First-principles data

formula; symmetry; case; method; theoretical band-gap energy [eV]; experimental value
CsPN2; Fd-3m; -; DD-PBE0; 4.5; -
Al6P5As; C222; -; DD-r2SCANH; 2.4; -
hexagonal MnCoGe; P63/mmc; -; DFT-LDA; 0.0; -
ScAlN2; I41/amd; +0.75% biaxial strain in the (001) plane; PBE0; 2.8; -
IrRh2; P-3m1; -; HSE; 0.0; -
silica; P2_1/c; -1.5% isotropic strain within the (100) plane; DD-r2SCANH; 10.5; unstrained SiO2 (phase not stated): band gap = 9.0 eV (indirect)
CdHfF6; Fm-3m; -; r²SCAN; 6.7; -
PbHgZn2S4; R3m; -; DD-RSH-CAM+SOC; 1.7; -
Zn3Se2Te; C222; -; PBE0-1/3+SOC; 2.2; -
SrPdH6; R-3m; -; DD-r2SCANH; 3.4; -
BeHgZnS3; Imm2; +1.5% isotropic strain within the (100) plane; HSE; 2.2; -
InAsS3; Cmc21; -; DD-r2SCANH+SOC; 1.6; -
hafnium tungstate; P-3m1; under biaxial strain of +1.6% in the (0001) plane, other dimensions fixed; HSE06+D3; 5.2; -
BC8 silicon; -; under biaxial strain of +1.5% in the (110) plane, other dimensions fixed; GGA-PBEsol; 0.0; unstrained Si (Ia-3): band gap = 0.03 eV (far-infrared transmission)
β-hafnium molybdate; C2/c; uniaxial strain ε = +1.5% along [100]; HSE; 4.4; -
HfVPd2Si4; P4/mmm; -; r²SCAN; 0.0; -